* rock-salt SnAs: LDA density of states within about 0.2 eV of the Fermi level 0.306 states/eV per atom, mean Fermi velocity 15.31 10⁵ m/s
* EuAuGe (P-6m2): PBEsol (remark: doubtful) density of states within about 0.2 eV of the Fermi level 1.631 states/eV per atom
* HfZr2Ti3Al6 (C2/m): PET-OMat-S (machine-learned potential) transverse speed of sound in a polycrystal 3.350 km/s, elastic Debye temperature 425.5 K
* beta-cristobalite SiO2 (I-42d): PBEsol volume 15 Å³/atom [expt.: SiO2 (P3221): volume 12.55 Å³/atom (diffraction)]
* Mn2B (I4/mcm): HSE06 volume 8 Å³/atom [expt.: volume 9.29 Å³/atom (diffraction)]
* LaRh2Cu4 (I4/mmm): MACE-MPA-0 (machine-learned potential) lowest optical phonon at the zone centre (negative if imaginary) 52.66 cm⁻¹
* Zr2As (I4/mmm), under 4 GPa: SOGGA11 density of states within about 0.2 eV of the Fermi level 0.569 states/eV per atom
* Pt3SeS5 (R3): rVV10 (remark: without LO-TO splitting) highest zone-center phonon 325 cm-1
* Ca4N2ClI (R-3m): GAM elastic constant C13 19.75 GPa, elastic constant C33 93.79 GPa, elastic constant C44 23.42 GPa, Poisson's ratio (Hill average) 0.242, longitudinal speed of sound in a polycrystal 5.280 km/s, transverse speed of sound in a polycrystal 3.079 km/s
* CsTl2I3 (P-3m1): PBEsol lowest optical phonon at the zone centre (negative if imaginary) 29.88 cm⁻¹, mean electronic relative permittivity 4.692, long-wavelength refractive index (mean over directions) 2.166
* ScCu3In2O6 (P-3m1): HISS calculated band gap 2.8 eV
* Mg4RhAg (P4/mmm): HSE06 volume 18 Å³/atom